Calculated properties

Q: What does r2SCAN give for Fe2Ni9Si (P4/mmm)?
A: The magnetization M is 0.95 μB/atom.

Q: What does vdW-DF2 give for Ni5Cu7 (P3m1) (+2.4% biaxial strain parallel to (0001), zero out-of-plane strain)?
A: The magnetization M is 0.14 μB/atom.

Task: estimate the PET-MAD-S 1.6 (machine-learned potential) result for BaCaZn2 (R3m).
Answer: ΔEf -0.19 eV per atom

Task: estimate the rVV10 result for C4H15B11Br6Ge (P-1).
Answer: bulk modulus K 12 GPa

Task: estimate the PBEsol result for MnCrP2 (P63/mmc) (on the lattice of MnWP2).
Answer: single-crystal elastic constant C13 74.81 GPa, single-crystal elastic constant C33 195.8 GPa, single-crystal elastic constant C44 139.6 GPa, max. atomic spin moment ms 1.902 μB, Poisson's ratio (Voigt–Reuss–Hill average) 0.174 and aggregate compressional wave velocity VP 6.429 km/s

Q: What does rMS-RPBEl give for MnTe5 (Cmmm) (remark: not the ground state)?
A: The electronic DOS in a window of about ±0.2 eV centered on the Fermi energy is 0.319 states/eV per atom, the spin polarisation in the vicinity of the Fermi level is 11.56 % and the max. atomic spin moment ms is 4.040 μB.

Q: What does SevenNet-l3i5 (machine-learned potential) give for V6WFe (P4/mmm) (remark: without LO-TO splitting)?
A: The highest optical phonon frequency at Γ is 263 cm^-1.

Q: What does rev-vdW-DF2 give for GeCl2Br2 (C2/c) (at 1.5 GPa)?
A: The calculated min. direct gap is 2.809 eV.

Task: estimate the PBEsol result for ordered Sc0.5Ga0.5N (P3m1) (P = 6 GPa).
Answer: unit-cell parameter a 3.329 Å, c 5.139 Å, mass per unit volume 4.804 g/cm3, average nearest-neighbour interatomic distance 1.962 Å, shortest center-to-vertex distance in the Ga coordination polyhedron 1.925 Å and distance from Ga to its farthest first-shell neighbor 1.989 Å

Q: What does r2SCAN give for MgSiN2 (Cm) (on the lattice of MgGeN2)?
A: The Debye temperature ΘD from the average sound velocity is 850.9 K.
When unstrained MgSiN2 (Pna21) is measured, the Debye temperature is 900 K (polycrystal, from elastic constants).

Task: estimate the HISS result for C6FI2N3O6 (C2).
Answer: calculated min. direct gap 3.604 eV

Q: What does optB88-vdW give for elemental tantalum (Cccm)?
A: The electronic DOS in a window of about ±0.2 eV centered on the Fermi energy is 0.853 states/eV per atom.

Q: What does r2SCAN give for CaCu2O3 (Pmmn) ((001)-plane biaxial strain: -1%)?
A: The electronic DOS in a window of about ±0.4 eV centered on the Fermi energy is 0.274 states/eV per atom, the strain energy Es is 1.431 meV atom⁻¹ and the average in-plane stress (tensile positive) is -1.954 GPa.

Task: estimate the HSE06 result for palladium monosilicide (C2/m).
Answer: calculated VBM–CBM gap 0.00 eV
Experiment gives PdSi (B31, Pnma) a band gap of 0 eV (a metal, no gap).

Q: What does SG4 give for Ca2TlGaN2 (P4mm)?
A: The ΔEf is -0.54 eV per atom.

Task: estimate the r2SCAN result for FeCo4Ni2Pd (Pm).
Answer: unit-cell parameter a 4.321 Å, cell length b 2.564 Å, c 8.434 Å, mass per unit volume 9.330 g/cm3, average nearest-neighbour interatomic distance 2.454 Å and lattice parameter β (conventional cell) 101.1 degrees

Task: estimate the optB88-vdW result for Co2Ga2Se5 (P-3m1) (P = 1.5 GPa).
Answer: spin polarisation in the vicinity of the Fermi level 56.36 % and max. atomic spin moment ms 1.010 μB

Task: estimate the r2SCAN-L result for Y2CuGe6 (Amm2) (+2% uniaxial strain along [010]).
Answer: electronic DOS in a window of about ±0.2 eV centered on the Fermi energy 0.248 states/eV per atom

Q: What does r2SCAN give for W2Co3PtNi2 (Pmm2) (+0.75% uniaxial strain along [001])?
A: The atomic volume is 12.1 A^3/atom.

Task: estimate the PBEsol result for RuNiAl2 (P4/mmm) ((100)-plane biaxial strain: +3%).
Answer: atomic volume 13.0 A^3/atom

Q: What does HSE06 give for Ag7Pb3 (C2/m) (at 5 GPa)?
A: The atomic volume is 19.8 A^3/atom.

Task: estimate the r2SCAN result for Sc3Y2Ga2N7 (R3m) (at 12 GPa).
Answer: volumetric change -5.251 %

Q: What does PET-OMat-S+D3(BJ) (machine-learned potential) give for Cd3Mg3SSe5 (P3m1)?
A: The bulk modulus K is 50 GPa.

Task: estimate the MACE-MPA-0 (machine-learned potential) result for Ti2Pd4Ni2B (I4/mmm).
Answer: atomic volume 13.5 A^3/atom

Q: What does rev-vdW-DF2 give for Sr2SeI2 (P-3m1)?
A: The lowest optical-branch frequency at the BZ center (negative for an imaginary mode) is 45.60 cm^-1, the optical absorption threshold at 10 per micron is 3.468 eV, the optical reflectivity at a wavelength of 589 nm is 15.50 %, the optical constant n at 589 nm is 2.299, the imaginary part of the refractive index at 589 nm is 0.000 and the optical constant n at 193 nm is 2.086.

Task: estimate the r2SCAN result for SrAu2Ga2 (Fddd).
Answer: mass per unit volume 9.055 g/cm3, average nearest-neighbour interatomic distance 2.701 Å, cell length b 11.20 Å and mean Au-site bond distance (CN = 4) 2.583 Å

Task: estimate the PBEsol result for InSbSTe2 (Cm).
Answer: ΔEf 0.00 eV per atom

Task: estimate the PBEsol result for La2SbSe (Fd-3m).
Answer: electronic DOS in a window of about ±0.4 eV centered on the Fermi energy 0.448 states/eV per atom

Task: estimate the PET-OMAD-S (machine-learned potential) result for ZnInGaSe3Te (P1) (uniaxial strain ∥ [100]: +2.4%).
Answer: atomic volume 27.1 A^3/atom

Q: What does SG4 give for RbNa2Bi (Pmmn)?
A: The atomic volume is 37.6 A^3/atom.

Q: What does r2SCAN give for Pt5Ni2Si2Ge2 (P3m1)?
A: The ΔEf is -0.43 eV per atom.

Task: estimate the MVS result for TaW3Cu2 (Cmmm) (uniaxial strain ∥ [010]: +3%).
Answer: calculated VBM–CBM gap 0.00 eV